First-principles data

Formula & Symmetry & System & lab value & Theory & Remark & Result \\
\hline
GaSbAs2 & R-3m & - & - & DFT-PBEsol & without LO-TO splitting & highest Γ-point phonon frequency 174 cm^-1 \\
LiRhF4 & Cmmm & - & - & hybrid DFT (HSE06) & - & lattice constant a 6.456 Å; unit-cell parameter b 7.044 Å; unit-cell parameter c 3.040 Å; volumetric mass density 4.465 g cm⁻³; mean nearest-neighbor separation 1.970 Å; shortest F–neighbor distance in the first coordination shell 1.954 Å \\
wurtzite InAs & - & - & InAs (wurtzite, P63mc): band gap = 0.48 eV (nanostructure, 10 K, polarized photocurrent spectroscopy) & DFT (r2SCAN) & doubtful: the gap is so narrow that the bands may be crossed or inverted & calculated band gap E$_g$ 0.14 eV \\
Pd6In3Mg2Ga & Cmmm & - & - & SOGGA11 & - & ΔE$_f$ -0.60 eV/atom \\
CuHgInS$_3$ & P1 & - & - & DFT-PBEsol & - & average volume per atom 22.2 Å^3/atom \\
HfFeIrGa & F-43m & - & - & MACE-MPA-0 (machine-learned potential) & without LO-TO splitting & highest Γ-point phonon frequency 170 cm^-1 \\
ZrVPb & I4/mmm & at the lattice parameters of ZrVSb & - & DFT-PBEsol & - & minimum optical phonon frequency ω$_{min}$ at the Γ point (imaginary modes negative) 68.74 cm^-1 \\
SrPbF$_4$ & R$\bar{3}$m & at the lattice parameters of SrCaF$_4$ & - & DFT (r2SCAN) & - & calculated band gap E$_g$ 4.80 eV \\
Na$_2$Li$_4$AsSb & Pmm2 & - & - & PET-MAD-S 1.6 (machine-learned potential) & doubtful & direction-averaged lattice contribution to the thermal conductivity at 300 K 1.889 W/m-K; isotopically pure lattice thermal conductivity κ$_{pure}$ at 300 K, averaged over x, y and z 1.899 W/m-K \\
GaAl$_2$N$_3$ & Immm & at 4 GPa & GaAl2N3 (alloy, P63mc): band gap = 4.87 eV (film, optical transmittance and reflectance) & MGGAC & - & calculated E$_g$^dir 4.289 eV \\
Sb$_2$S$_2$Se & R$\bar{3}$m & - & - & PET-MAD-S 1.6+D3(BJ) (machine-learned potential) & - & ΔE$_f$ -0.29 eV/atom \\
In5P2Sb3 & I-4m2 & - & - & MACE-MPA-0 (machine-learned potential) & without LO-TO splitting & highest Γ-point phonon frequency 275 cm^-1 \\
BeCd$_3$S$_2$Se$_2$ & R3m & (10$\bar{1}$0)-plane biaxial strain: +1% & - & DFT-PBEsol & - & strain energy 1.356 meV atom⁻¹; average in-plane normal stress (+ tensile, − compressive) 0.925 GPa \\
FeNiSi$_8$ & Cmmm & - & - & DFT (r2SCAN) & - & average volume per atom 14.1 Å^3/atom \\
CdZn$_7$Se$_2$Te$_6$ & Pmm2 & (010)-plane biaxial strain: -0.8% & - & Stillinger-Weber (force field) & - & average volume per atom 27.3 Å^3/atom \\
AlB2-type HfB2 & P6/mmm & +2.25% biaxial strain in the (10-10) plane & - & PET-MAD-S 1.6 (machine-learned potential) & without LO-TO splitting & highest Γ-point phonon frequency 762 cm^-1 \\